DFT results

GFN1-xTB (tight binding) run on ordered Al₀.₂₅Ga₀.₇₅P [P3m1] finished: V/N = 22 Å^3/atom
PBEsol run on Ti₅CoZn₄ [P4/mmm] finished: V/N = 14 Å^3/atom
PBEsol run on K₄LiCuAsBi [Cm] finished: V/N = 31 Å^3/atom
PBEsol run on Gd₂Co₂B₃C [P1], external pressure of 1.5 GPa finished: V/N = 13 Å^3/atom
HSE06 run on LuAlH₆ [R3̄m], external pressure of 6 GPa finished: V/N = 8 Å^3/atom
PBEsol run on ZnVO3 [C2/c], spins ferromagnetic finished: V/N = 11 Å^3/atom
rVV10 run on Zr₂TaS₅Te [Cm] finished: V/N = 24 Å^3/atom
PET-OMAD-S (machine-learned potential) run on V₃In [Cmcm] (remark: doubtful: it relaxed to a cell whose proportions differ from the given one's by over 8%) finished: V/N = 15 Å^3/atom
r2SCAN run on ordered Mg₀.₁₂₅Zn₀.₈₇₅S [I4̄2m] finished: V/N = 20 Å^3/atom
PET-MAD-S 1.6 (machine-learned potential) run on Ir₂CdGa [Fm3̄m] finished: V/N = 15 Å^3/atom
HSE06+D3 run on Zn₃SiSe₂F₆ [P3̄m1] finished: V/N = 17 Å^3/atom
r2SCAN run on Pb₂ZnF₆ [I4/mmm] finished: V/N = 14 Å^3/atom
PBEsol run on YSc2Al3N6 [Cm] finished: V/N = 10 Å^3/atom
r²SCAN+rVV10 run on silver chromium thiophosphate (AgCrP₂S₆) [P2/c], uniaxial strain ∥ [001]: -1.2% (remark: not the ground state) finished: V/N = 20 Å^3/atom; vs observed: unstrained AgCrP2S6 (P2/c): volume = 20.25 Å³/atom (293 K, diffraction)
PBEsol run on Pt₆GaGe [I4̄2m], (001) in-plane biaxial strain of +0.8% finished: V/N = 15 Å^3/atom
LDA run on Cu2NiO2 [C2/c], spins parallel finished: V/N = 11 Å^3/atom
r2SCAN run on Sn3Ge2Si3 [P3m1] finished: V/N = 26 Å^3/atom
r2SCAN run on Nb₅MoCo₄ [P4/mmm], (001) in-plane biaxial strain of -1.5% finished: V/N = 14 Å^3/atom
PBEsol run on ordered AgAlSTe₀.₅Se₀.₅ [P1], P1-ordered, unlike-pair fraction 58% finished: V/N = 24 Å^3/atom
PET-OMat-S (machine-learned potential) run on Hf2Ti2IrCu [P4/mmm], -1.2% biaxial strain in the (001) plane finished: V/N = 17 Å^3/atom
PBEsol run on YWP3 [Cmcm] finished: V/N = 27 Å^3/atom
HSE06 run on ZrCrAs [Pnma] finished: V/N = 17 Å^3/atom
r2SCAN run on TaIr₃Al₂ [P4/mmm] finished: V/N = 14 Å^3/atom
r2SCAN run on Ni₂Co₅Cu [Cmmm] finished: V/N = 11 Å^3/atom
PBEsol run on RaAs₂O₆ [P3̄1m] finished: V/N = 14 Å^3/atom
PBEsol run on HfFe5 [F-43m] finished: V/N = 12 Å^3/atom
TPSS run on In₃GaAl₂As₆ [Cm] finished: V/N = 26 Å^3/atom
r2SCAN run on Au9In4 [P-43m], -1.5% biaxial strain in the (001) plane finished: V/N = 19 Å^3/atom; vs observed: unstrained Au9In4 (P-43m): volume = 18.34 Å³/atom (diffraction)
TPSS run on HgPb3Se2Te2 [Cmmm] finished: V/N = 31 Å^3/atom
rigid-ion Morse (force field) run on anatase-type SnO2 [I41/amd] finished: V/N = 13 Å^3/atom; vs observed: SnO2 (P42/mnm): volume = 11.92 Å³/atom (diffraction)
r2SCAN run on MnCo [Pm3̄m], uniaxial strain ∥ [001]: +3% finished: V/N = 12 Å^3/atom
r2SCAN run on BaTeSe₂ [P4mm] finished: V/N = 32 Å^3/atom